DFT results

BaSi7P10 in P1, +0.8% biaxial strain in the (001) plane by PBEsol -> volume 20.3 Å³/atom
orthorhombic PdFeLa2Ge4 in Amm2, #38, spins alternating (100) planes by r2SCAN -> volume 20.7 Å³/atom
cubic ZrBaF6 in Fm-3m, #225, -1.5% biaxial strain in the (110) plane by PET-OMAD-S (machine-learned potential) -> volume 23.8 Å³/atom; vs lab value: unstrained ZrBaF6 (Cmme): volume = 15.02 Å³/atom (293 K, diffraction)
tetragonal TaYN2O in P4mm, #99 by LAK -> volume 14.5 Å³/atom
monoclinic Sn4CuPd2Ni in C2/m, #12, -1.2% uniaxial strain along [001] by HSE06 -> volume 18.9 Å³/atom
monoclinic CrSc3N4 in P2/c, #13 by PBEsol -> volume 10.4 Å³/atom
tetragonal Hf2SnSr3O9 in P4/mmm, #123, at 1.5 GPa by PET-MAD-S 1.6 (machine-learned potential) -> volume 13.6 Å³/atom
rhombohedral SnZnO3 in R-3c, #167 by PBEsol -> volume 11.5 Å³/atom
trigonal CoRbO6Cl in P312, #149 by MACE-MPA-0 (machine-learned potential) -> volume 14.0 Å³/atom
rhombohedral Hf6NO in R-3, #148, at 1.5 GPa by HSE06 -> volume 17.2 Å³/atom
tetragonal Ti3Y5N8 in I4/mmm, #139, C2/m order with 58% unlike pairs by r2SCAN -> volume 12.6 Å³/atom
YCu2Si2 in I4/mmm, at 16 GPa by MACE-MPA-0 (machine-learned potential) -> volume 14.3 Å³/atom
W5Si3 in I4/mcm, +0.8% biaxial strain in the (110) plane by SevenNet-l3i5 (machine-learned potential) -> volume 14.7 Å³/atom
tetragonal AlLaBi2O6 in P4/mmm, #123 by SevenNet-0 (machine-learned potential) -> volume 14.5 Å³/atom
Ag3In in I4/mmm, -1.6% uniaxial strain along [001] by PET-OMAD-S (machine-learned potential) -> volume 17.7 Å³/atom; vs lab value: unstrained Ag3In (Pm-3m): volume = 17.79 Å³/atom (diffraction)
trigonal Sn2TaSe4Te2 in P3m1, #156 by rev-vdW-DF2 -> volume 26.3 Å³/atom